Calculated properties

HgCdS<sub>2</sub> [#186], applied [0001]–[11-20] shear of +1.5% / SevenNet-l3i5+D3(BJ) (machine-learned potential) / strain energy per atom: 0.180 meV per atom / shear stress: 0.150 GPa
HfSSe [#186] / PBE+D3(BJ) (remark: doubtful) / V/N: 23.2 A^3/atom
Li6O2ClBr [P4/mmm], +2.4% uniaxial strain along [001] / LDA / strain energy per atom: 1.704 meV per atom / tension-positive uniaxial stress: 1.986 GPa
AgNiCu<sub>2</sub>Al<sub>4</sub> [#47], (001) biaxial strain, ε = +1.5% / GGA-PBE / a-axis length: 3.043 Å / b lattice parameter: 5.943 Å / c-axis lattice parameter: 6.172 Å / ρ: 5.974 g/cm3 / average nearest-neighbor distance: 2.590 Å / shortest bond length from Ag to its first coordination sphere: 2.707 Å
TiGeO<sub>4</sub> [#47], ε_[100] = +1%, uniaxial / GGA-PBE / V/N: 10.3 A^3/atom
CaAl2ZrO6 [R32] / GGA-PBE / ρ: 4.615 g/cm3 / average nearest-neighbor distance: 1.951 Å / a-axis length: 5.254 Å / c-axis lattice parameter: 12.70 Å / Ca-site bond length averaged over the 3 nearest neighbours: 2.251 Å
rhombohedral GeTe, (0001) biaxial strain, ε = +0.75% / r2SCAN+SOC / calculated energy band gap: 0.60 eV; vs expt.: unstrained GeTe (R3m): optical gap 0.8 eV (crystalline, approximate absorption edge, probably Burstein-shifted above the true gap)
Sr2RuSnO6 [C2/m], +4.5% shear strain between [010] and [001] / GGA-PBEsol / total magnetic moment per atom: 0.20 Bohr magnetons per atom
Pb<sub>3</sub>HfTi<sub>2</sub>O<sub>9</sub> [#8] / LDA / calculated min. direct gap: 2.426 eV
HfTa<sub>5</sub>C<sub>6</sub> [#12] / GGA-PBE / calculated energy band gap: 0.00 eV
NbSe<sub>2</sub>, 2D form, biaxially strained in plane by +2% / LDA (remark: without LO-TO splitting) / highest optical phonon frequency at Γ: 281 cm-1
LiAgTaNbO6 [R3] / SevenNet-0 (machine-learned potential) / V/N: 12.0 A^3/atom
In<sub>2</sub>Al<sub>3</sub>Sb<sub>2</sub>As<sub>3</sub> [#160] / MACE-MPA-0 (machine-learned potential) / bulk modulus: 53 GPa
IrSbSe [#29], in the unit cell of IrSbS / GGA-PBEsol / lowest q = 0 optical phonon frequency ν<sub>opt</sub> (minus sign if imaginary): 102.8 cm-1
Au<sub>3</sub>VSe<sub>3</sub>S [#160] / RPBE (remark: doubtful: it includes the strain energy of another functional's geometry) / heat of formation: -0.26 eV/atom
In<sub>3</sub>Al<sub>5</sub>N<sub>8</sub> [#8] / GGA-PBEsol / V/N: 12.2 A^3/atom
HfZr<sub>3</sub>O<sub>8</sub> [#115], (001) biaxial strain, ε = -3% / HSE06@PBE / calculated energy band gap: 6.38 eV
AuCuSn<sub>2</sub> [#162], ε_[1-100] = +1.2%, uniaxial / GGA-PBEsol / a-axis length: 7.411 Å / c-axis lattice parameter: 5.234 Å / ρ: 10.07 g/cm3 / average nearest-neighbor distance: 2.683 Å / shortest bond length from Sn to its first coordination sphere: 2.746 Å / largest Sn–ligand distance in the first coordination shell: 2.844 Å
SnO2 [P3221] / GGA-PBEsol / heat of formation: -1.38 eV/atom; vs expt.: SnO2 (tetragonal, P42/mnm): formation enthalpy -580.7 kJ/mol, or -2.006 eV/atom (298 K)
B1 KI / r²SCAN / isotropic shear modulus μ (Hill approximation): 6.71 GPa / modulus of elasticity (Hill average): 17.13 GPa / elastic constant C<sub>11</sub>: 31.48 GPa / elastic constant C<sub>12</sub>: 3.42 GPa / elastic constant C<sub>44</sub>: 3.89 GPa; vs expt.: shear modulus 5.96 GPa (NaCl structure, polycrystal, 298 K, Voigt-Reuss-Hill average of single-crystal constants, from single-crystal elastic constants), Young's modulus 14 GPa, C11 27.55 GPa (single crystal, 298 K), C12 4.3 GPa (cubic, single crystal, 298 K), C44 3.64 GPa (ultrasonic pulse technique)
CoNiBr<sub>4</sub>, 2D form / GGA-PBEsol / work function φ: 5.74 eV
B1 TaC / GGA-PBE / V/N: 11.2 A^3/atom; vs expt.: volume 11.04 Å³/atom (diffraction)
CsCuO [#63] / MACE-MPA-0+D3(BJ) (machine-learned potential) / V/N: 25.0 A^3/atom; vs expt.: volume 25.60 Å³/atom (diffraction)
CsHgBr<sub>3</sub> [#221] / LAK / V/N: 36.6 A^3/atom; vs expt.: volume 38.42 Å³/atom (diffraction)